Q: What does r2SCAN+rVV10 give for Mo6HfS14I4Br2Cl6 in C2/m, No. 12?
A: The weighted surface energy γ̄ (Wulff shape) is 0.24 J/m2, the relative area of the most exposed facet family in the Wulff construction is 44 %, the flatness of the equilibrium crystal shape is 1.65, the elongation of the Wulff polyhedron is 1.03, the Wadell sphericity of the Wulff polyhedron is 0.83 and the E_form (5 nm NP) is -0.852 eV/atom.

Task: estimate the r2SCAN result for the (10-11) surface of millerite (NiS) in R3m, No. 160.
Answer: surface energy 0.7 J/m2

Q: What does r2SCAN give for Pd6Mg2B in Fm-3m, No. 225?
A: The E_f is -0.6 eV/atom.

Task: estimate the PBEsol result for BaCu2O4 in Pnma.
Answer: shear modulus μ 25 GPa and Young's modulus 66 GPa

Q: What does r2SCAN+rVV10 give for Ga2Cu2Te3S in C2, No. 5?
A: The magnetic moment is 0.0 Bohr magnetons per atom.

Task: estimate the r2SCANh result for Zn15HgSi16N32 in P1, No. 1.
Answer: volumetric mass density 5.22 g/cc

Q: What does HSE06 give for Rb3LuH6 in P21/c?
A: The average volume per atom is 22 Å^3/atom.

Task: estimate the r2SCANh result for Be11CaSe12 in P-31m, No. 162.
Answer: computed lowest direct bandgap 1.24 eV, volumetric mass density 4.61 g/cc and decomposition energy (negative if stable) 588 meV atom⁻¹

Task: estimate the DD-r2SCANH with spin-orbit coupling result for SrSnF6 in R-3.
Answer: minimum direct energy gap less the fundamental gap with the dielectric-dependent hybrid DD-r²SCANH 0.03 eV

Task: estimate the r2SCAN result for Ag4Sr15O24 in P2, No. 3.
Answer: magnetic moment 0.0 Bohr magnetons per atom

Task: estimate the r2SCAN result for Ru7Sm4Ge6 in Im-3m, No. 229.
Answer: shear modulus μ 80 GPa and Young's modulus 202 GPa

Q: What does r2SCAN+rVV10 give for Al13O9 in Pmc21, No. 26?
A: The shear modulus μ is 37 GPa and the Young's modulus is 95 GPa.

Q: What does r2SCAN give for SnZrTe in P4/nmm, No. 129?
A: The volumetric mass density is 7.61 g/cc, the decomposition energy (negative if stable) is -31 meV atom⁻¹, the atomization energy per atom is 4.52 eV/atom and the total density of states (TDOS) at EF is 0.22 per eV per atom.
In experiments on it, the density is 7.826 g/cm³ (tetragonal, calculated from X-ray cell).

Q: What does r2SCAN give for ZnKAs in P63/mmc, No. 194?
A: The magnetic moment is 0.0 Bohr magnetons per atom.

Task: estimate the r2SCAN result for Ta4GeC3 in P63/mmc.
Answer: average volume per atom 13 Å^3/atom

Task: estimate the r2SCAN result for cubic CaSiO3 perovskite.
Answer: average volume per atom 9 Å^3/atom
When CaSiO3 (P-1) is measured, the volume is 13.36 Å³/atom (diffraction).

Q: What does r2SCAN+rVV10 give for the (001) surface of La2NaSb2TeSeI in P4/nmm, No. 129?
A: The surface energy is 0.2 J/m2.

Task: estimate the r2SCAN result for NdTlSe2 in R-3m, No. 166 (remark: 4f moments left out).
Answer: magnetic moment 0.0 Bohr magnetons per atom

Q: What does r2SCAN give for the (001) surface of Co2CaSi2 in I4/mmm, No. 139 (treated as non-magnetic)?
A: The surface energy is 1.4 J/m2.

Task: estimate the r2SCAN result for PbTlZr2Hf4B10 in P3m1, No. 156.
Answer: E_f -0.9 eV/atom

Task: estimate the r2SCAN result for InHg2Ag2 in P-3m1, No. 164.
Answer: computed energy gap 0.0 eV

Q: What does a hybrid's calculation of manganese's light (HSE06 ΔSCF on r2SCAN+U's structure, scaled to measurement) give for lizardite (Mg3Si2O9H4) in P31m, No. 157?
A: The Mn²⁺ emission energy is 1.54 eV.

Q: What does r2SCAN give for Cr2AlY2F15 in R-3, No. 148?
A: The bulk modulus K is 19 GPa.

Task: estimate the r2SCAN result for MnMo2C2 in Cmcm, No. 63.
Answer: E_f 0.0 eV/atom